DFT results

[PBEsol] Si5C(1 0 0) surface [Imm2], 3.5 Å slab: conduction band minimum below the vacuum level = 4.4 eV
[PBEsol] Si4Ge3C [P-43m], Bi substituting for Si, 1 in 16 (remark: doubtful: it includes the strain energy of another functional's geometry): substitution energy E_sub = 1.4 eV
[revPBE] BeTiNi2 [P4/mmm] (remark: doubtful: it includes the strain energy of another functional's geometry): formation energy per atom = -0.4 eV/atom
[HSE06@PBE] PbSe (lead selenide) [Cmcm]: theoretical VBM–CBM gap = 1.2 eV; vs measured: PbSe (phase not stated): band gap = 0.26 eV (300 K, thermal band gap)
[PBE] ordered Hf0.5Zr0.5Se2(0 1 0) surface [P21/m], 5.9 Å slab: specific surface energy = 0.8 J m⁻²
[PBEsol] MnFeNi [P3m1]: length of lattice vector a = 2.428 Å, unit-cell edge length c = 5.980 Å, density = 9.219 g/cm3, average nearest-neighbor distance ⟨dNN⟩ = 2.368 Å, shortest interatomic distance = 2.338 Å
[PBEsol] WIrO6 [P4/mmm], neutral O-site vacancy (next to 2 Ir), 32-site supercell, all Δμ = 0 relative to the elemental phases (remark: doubtful: it includes the strain energy of another functional's geometry): formation energy E_f = 2.9 eV
[PBE] NiAs-type CrSb [P63/mmc], (10-10) surface, 3.4 Å film (remark: doubtful: it includes the strain energy of another functional's geometry): specific surface energy = 0.9 J m⁻²
[HSE03] TiWO5(1 0 0) surface [Pmn21], 7.6 Å slab: conduction band minimum below the vacuum level = 4.6 eV
[WC] L10 NiFe [P4/mmm], (110) surface, 8.9 Å film: mean density of states in a window of roughly ±0.2 eV centred on EF = 0.906 states/eV per atom, degree of spin polarisation around EF = -61.18 %, highest spin magnetic moment among all atomic sites = 2.951 μB
[PBE+D3] MgCd3Zn4O8 [Cm], neutral native Cd interstitial, 32-site supercell, all Δμ = 0 relative to the elemental phases (remark: doubtful: it includes the strain energy of another functional's geometry): formation energy E_f = 3.5 eV
[PBE] CoNiB2(0 1 0) surface [Amm2], 5.8 Å slab: specific surface energy = 2.7 J m⁻²
[LDA] Si2CGe [R3m]: length of lattice vector a = 3.323 Å, unit-cell edge length c = 18.01 Å
[r2SCAN] ordered In0.5Al0.5P(1 0 0) surface [Pmn21], 4.0 Å slab: specific surface energy = 0.7 J m⁻²
[PBE0@PBE] SnGeSeTe [Pmc21], isolated sheet, thickness 1 layer: theoretical VBM–CBM gap = 1.8 eV
[LDA] CrI2 [Cmc21] (remark: doubtful): highest spin magnetic moment among all atomic sites = 4.085 μB; vs measured: ordered moment = 2.95 μB (for Cr, 8 K, time-of-flight neutron powder diffraction)
[LDA] spinel CuTi2S4 [Fd-3m] (remark: doubtful): mean density of states in a window of roughly ±0.4 eV centred on EF = 0.460 states/eV per atom
[PBE+D3] InGaS3(0 1 0) surface [Cm], 5.8 Å slab (remark: doubtful: it includes the strain energy of another functional's geometry): specific surface energy = 0.5 J m⁻²
[PBEsol] SnGe2SeTe2 [P3m1], Cl at the Te position (3-fold site), substitution level 1/8 (remark: doubtful: it includes the strain energy of another functional's geometry): substitution energy E_sub = 0.0 eV
[PBE] bridgmanite (magnesium metasilicate), (1 0 0)-oriented surface, 7.4 Å slab (remark: doubtful: it includes the strain energy of another functional's geometry): specific surface energy = 1.4 J m⁻²
[MACE-MPA-0 (machine-learned potential)] W3Mn [R-3m]: elastic stiffness constant C44 = 126.9 GPa, polycrystalline Poisson's ratio ν (Hill average) = 0.305, polycrystalline P-wave velocity = 5.178 km s⁻¹, vt (polycrystal) = 2.744 km s⁻¹, Debye temperature from elastic constants = 368.4 K
[PBEsol+D3(BJ)] alpha-aluminum fluoride [R-3c]: theoretical largest gap near EF = 7.331 eV, theoretical energy gap between occupied and unoccupied states = 7.331 eV; vs measured: band gap = 11.0 eV (approximate value)
[r²SCAN+D3(BJ)] WMoSSe3 [P3m1], neutral antisite S on the W sublattice, 24 atoms per supercell: mean outward relaxation of the nearest neighbours around the defect = 0.039 Å, max. displacement of host atoms = 0.185 Å
[WC] PdPb2 [I4/mcm], Cu substituting for Pd, 1 in 8: mean density of states in a window of roughly ±0.4 eV centred on EF = 0.459 states/eV per atom
[r2SCAN] AlN (aluminum nitride), C at the N position, 4.17% C-doped: net magnetic moment of the simulation cell (spin only) = 1 μB, highest spin magnetic moment among all atomic sites = 0.367 μB
[PBE] TaNbC(11-20) surface [P3m1], 7.8 Å slab: specific surface energy = 3.2 J m⁻²
[LDA] MoSi2C3 [Imm2]: theoretical VBM–CBM gap = 0.0 eV
[r2SCAN] HfTiCo2Sb2(11-20) surface [R3m], 8.4 Å slab: conduction band minimum below the vacuum level = 4.0 eV
[PBEsol] Ni3Al4 [C2/m], Pd at the Ni position (next to 10 Al and 2 Ni), 8.33% Pd-doped: length of lattice vector a = 8.663 Å, unit-cell parameter b = 3.296 Å, unit-cell edge length c = 6.165 Å, ⟨dNN⟩ (dopant site, 12-fold coordination) = 2.684 Å, ΔV/V (per-atom volumes) = 1.463 %
[LDA] SnSiS2Te2 [Pm], isolated sheet, 2-layer slab: mean density of states in a window of roughly ±0.2 eV centred on EF = 0.378 states/eV per atom
[HSE06@PBE] BiSbTe3 [R3m], isolated sheet, 3-layer slab (remark: doubtful): ionization energy = 4.8 eV
[HSE06+D3(BJ)] hexagonal zinc selenide(10-10) surface, 10.3 Å slab: ionization energy = 6.2 eV; vs measured: ZnSe (F-43m): ionisation energy = 6.7 eV (approximate value)